DFT results

We ran PBE+D3(BJ) on Mo2SSe2Te (P3m1) and found that its unit cell dimension a is 3.295 Å and its c-axis lattice parameter is 12.77 Å.
We ran PBEsol on the Ti2CN (11-20) surface (R-3m) (t_film = 9.0 Å) and found that its density of states N(E) averaged over approximately EF ± 0.2 eV is 0.453 states/eV per atom.
We ran RPBE on a sheet of ordered Sn0.5Ge0.5Se2 and found that its conduction band minimum below the vacuum level is 5.34 eV.
We ran PET-OMAD-S (machine-learned potential) on the neutral point defect V_Ge (site 4 of 4) in Ge4SSe2Te (R3m) (vs. pure elements, 32 atoms/cell) and found that its E_f is 0.19 eV.
When P substituting for S (site 3 of 4) in NbMoS4 (Cm) (1 in 24) is calculated with r2SCAN+rVV10 (remark: doubtful: it includes the strain energy of another functional's geometry), the ΔE_sub is 2.03 eV.
We ran PBE+D3(BJ) on the point defect P_Te (next to 2 Bi and 1 Sb) in Sc2BiSbSe4Te2 (P1) (substituted fraction x = 1/6) and found that its unit cell dimension a is 3.969 Å, its unit-cell parameter b is 6.875 Å, its c-axis lattice parameter is 9.832 Å, its average bond length at the dopant site (3 nearest neighbors) is 2.644 Å and its relative change in volume per atom is -2.225 %.
We ran r2SCAN on the point defect Ga_C (site 2 of 2) in GeC3O8 (C2) (substituted fraction x = 1/6) (remark: doubtful: it includes the strain energy of another functional's geometry) and found that its ΔE_sub is -1.86 eV.
In the lab, undoped SnO2 (P42/mnm) shows a band gap of 3.6 eV (300 K, optical). When the neutral point defect O_i in tetragonal rutile tin dioxide (supercell size: 24 atoms) is calculated with r2SCAN+D3(BJ), the calculated maximum bandgap in the neighbourhood of the Fermi energy is 1.647 eV and the calculated E_gap (HOMO-LUMO) is 1.647 eV.